First-principles data

Crystal & Space group & Case & Theory & Remark & Result & measured \\
\hline
ThMg16Al12 & I-43m & - & r2SCAN & - & elastic shear modulus 23 GPa; Young modulus 60 GPa & - \\
MoTi$_2$Ge$_6$(110) & C222, no. 21 & - & r2SCAN & - & E$_{surf}$ 1.5 J m-2 & - \\
Mg7ReO6(O2)5 & P1 & - & r2SCAN & - & V/N 10 A^3/atom & - \\
Ga$_4$Co$_2$Mn(312) & P4/mmm, no. 123 & - & r2SCAN & - & vacuum work function 4.3 eV & - \\
HfCrGe2 & Pbam & - & r2SCAN & - & mass density 9.66 g/cm³; energy above the lowest-energy combination of other phases -12 meV/atom; cohesive energy of the solid 4.80 eV/atom; DOS at the Fermi level 0.54 per eV per atom & - \\
HgAg$_2$SiSe$_4$ & I-42m, no. 121 & - & HSE06+D3 & - & magnetic moment 0.0 μB per atom & - \\
CdGaSbTe & R3m & interstitial Zn & the study of a defect (r2SCAN+rVV10, against HSE06's band edges) & - & mid-gap defect formation energy in the most favourable chemical-potential limit 1.15 eV; interstitial formation energy at mid-gap (elemental reference) 1.11 eV & - \\
Zn$_2$Ca$_3$Li$_2$P$_4$(0001) & P-3m1, no. 164 & - & r2SCAN & on (0001), next to P and Zn & H$_2$ dissociation barrier starting from the gas-phase molecule at the r2SCAN level 0.888 eV; adsorption energy ΔE$_{ads}$ of H$_2$ dissociated into neighboring fragments, calculated with r2SCAN 0.68 eV; H$_2$ dissociation TS energy (r2SCAN) 0.89 eV & - \\
AlAuMg$_2$(001) & Cmcm, no. 63 & - & r2SCAN & - & r2SCAN-calculated fluorine adsorption energy ΔE_F -2.012 eV & - \\
CuCa$_{16}$Si$_7$O$_{32}$ & P1, no. 1 & - & HSE06 & - & calculated band gap 1.9 eV & - \\
Li$_2$O(111) & Fm-3m, no. 225 & - & band alignment in G0W0 (on r2SCAN's bands) & - & G0W0 ionization potential of the most stable surface 6.02 eV; E$_{vac}$ − E$_{CBM}$ (G0W0, most stable face) -2.17 eV & - \\
Sn$_7$Be$_8$TiAs$_{12}$P$_4$(010) & P1, no. 1 & - & r2SCAN & may be polar & E$_{surf}$ 1.0 J m-2 & - \\
Ca4SiN4 & P21/c & - & DD-r2SCANH & - & difference between the lowest direct and fundamental band gaps (E$_{dir}$ − E$_g$) in DD-r2SCANH 0.00 eV & - \\
BiGa$_4$As$_3$(110) & P-43m, no. 215 & - & r2SCAN+rVV10 & - & semi-local DFT electron affinity (EA) 4.56 eV; VBM depth below vacuum (semi-local functional) 4.66 eV & - \\
AuCo$_2$Te$_4$ & Fd-3m, no. 227 & - & r2SCAN+rVV10 & - & B$_0$ 88 GPa & - \\
GaTi$_3$C$_2$ & P6$_3$/mmc, no. 194 & dilute Sn impurity & r2SCAN & - & tin heat of solution -1.13 eV; Sn solution enthalpy at saturation -0.31 eV; misfit volume of Sn 4.2 Å3 & - \\
BiMgSb & P4/nmm, no. 129 & - & r2SCAN+rVV10 & - & V/N 29 A^3/atom & - \\
Nb$_2$C & P-3m1, no. 164 & - & RPBE & −1.11 eV on another face & H adsorption energy (RPBE) -1.31 eV & - \\
Ga2GeO5 & Cmcm & - & r2SCAN & - & mass density 5.64 g/cm³; energy above the lowest-energy combination of other phases 55 meV/atom; cohesive energy of the solid 4.86 eV/atom & Ga2GeO5 (Pnnm): density 4.98 g/cm³ \\
CaNi5Sb3 & Cmcm & - & r2SCAN & - & elastic shear modulus 23 GPa; Young modulus 63 GPa & - \\
MgZr3N & Pm-3m & - & r2SCAN & - & mass density 5.62 g/cm³; energy above the lowest-energy combination of other phases 34 meV/atom; cohesive energy of the solid 5.52 eV/atom; DOS at the Fermi level 0.46 per eV per atom & - \\
AuCu II(114) & - & - & RPBE & - & vacuum work function 4.6 eV & - \\
TlCe$_3$O(110) & Pm-3m, no. 221 & - & r2SCAN+rVV10 & - & vacuum work function 3.0 eV & - \\
IrCuO$_4$(010) & Cmmm, no. 65 & - & RPBE & relaxed again to a b axis 21% longer than its try's & OH adsorption energy (RPBE) 2.08 eV & - \\
TcCu$_2$I$_6$ & R-3, no. 148 & - & r2SCAN+rVV10 & - & maximum on-site magnetic moment 2.18 μB; saturation magnetic polarisation J$_s$ 0.00 T; E(lowest non-FM order) − E(FM) -24 meV per magnetic atom & - \\
α-AlF$_3$ & - & spin-restricted & r2SCAN & - & V/N 11 A^3/atom & AlF3 (R-3c): volume 10.90 Å³/atom (diffraction) \\
CoBi$_2$O$_6$ & P321, no. 150 & - & r2SCAN & - & calculated band gap 0.0 eV & - \\
InTe$_7$S$_{16}$ & R-3m, no. 166 & - & HSE06+D3 & - & V/N 23 A^3/atom & - \\
InAgMg$_2$ & P4/mmm, no. 123 & - & r2SCAN & - & ΔE$_f$ -0.2 eV/atom & - \\
WCdMg$_2$O$_6$(11-3) & P2$_1$, no. 4 & - & r2SCAN & - & E$_{surf}$ 1.2 J m-2 & - \\
WYN$_3$ & C2/c, no. 15 & - & HSE06 & - & calculated smallest direct gap 3.55 eV & - \\
Nb5Mo5Si6 & Cm & - & r2SCAN & - & energy above the lowest-energy combination of other phases 14 meV/atom; cohesive energy of the solid 6.07 eV/atom; DOS at the Fermi level 0.54 per eV per atom & - \\